DFT results

According to HSE06, cesium lithium zinc telluride (CsLiZnTe2) [I-4m2, No. 119] has a computed band gap of 2.40 eV.
According to HISS, the Mo-Ru-Ni compound Mo2Ru3Ni [P-6m2, No. 187] (under +2.25% shear between [11-20] and [1-100]) has a computed band gap of 0.00 eV.
According to PET-OMat-S+D3(BJ) (machine-learned potential), hafnium zirconium titanium sulfide (HfZrTiS6) [P3m1, No. 156] (+1.5% strain along [11-20], no Poisson relaxation) has an energy relative to the unstrained cell of 1.933 meV/atom and a uniaxial stress, positive in tension of 2.010 GPa.
According to MS2, aluminum vanadate [F-43m, No. 216] (-1% equibiaxial strain in (001)) has a computed smallest direct gap of 3.855 eV.
According to MACE-MPA-0 (machine-learned potential), Rb2MoCl4Br2 [I4/mmm, No. 139] (remark: without LO-TO splitting) has a highest zone-center phonon of 305 cm-1.
At the r²SCAN level, indium gallium aluminum phosphide (InGaAl2P4) [Cm, No. 8] (-3% equibiaxial strain in (001)) shows a lowest optical phonon at the zone centre (negative if imaginary) of 63.71 cm⁻¹, a mean electronic relative permittivity of 8.309 and a long-wavelength refractive index (mean over directions) of 2.883.
At the PBEsol level, the Fe-Ga compound Fe3Ga [Immm, No. 71] (+2% uniaxial deformation along [010]) shows a magnetic moment of 1.65 μB/atom.
Experimentally, CaF2 (Fm-3m) has a volume of 13.59 Å³/atom (diffraction). At the mBEEF level, cubic calcium fluoride shows a volume of 14.0 Å³/atom.
At the HSE06 level, LuTaN2O [Pmc2_1, No. 26] shows a volume of 12.4 Å³/atom.
At the SevenNet-0 (machine-learned potential) level, LaIrIn3 [I4mm] (remark: without LO-TO splitting) shows a highest zone-center phonon of 169 cm-1.
According to GAM, barium strontium cadmium chloride (BaSrCdCl6) [Imm2, No. 44] (remark: doubtful) has a hole mass (harmonic mean over directions) of 1.621 m_e.
At the HSE03 level, Sc2AsTe [C2/m, No. 12] shows a volume of 22.7 Å³/atom.
In experiments on unstrained PbSe (Fm-3m), the volume is 28.67 Å³/atom (298 K, diffraction). At the GFN1-xTB (tight binding) level, B1 lead selenide (+1.2% equibiaxial strain in (110)) shows a volume of 26.4 Å³/atom.
According to M05-2X, phenacite-type germanium nitride (under biaxial strain of -3% in the (10-10) plane, other dimensions fixed) has a computed smallest direct gap of 7.644 eV.
According to r²SCAN, the Ca-Zn-Ni compound Ca2ZnNi2 [C2/m, No. 12] has a volume of 18.9 Å³/atom.
At the r²SCAN level, calcium metavanadate [C2/m, No. 12] shows a computed band gap of 3.14 eV.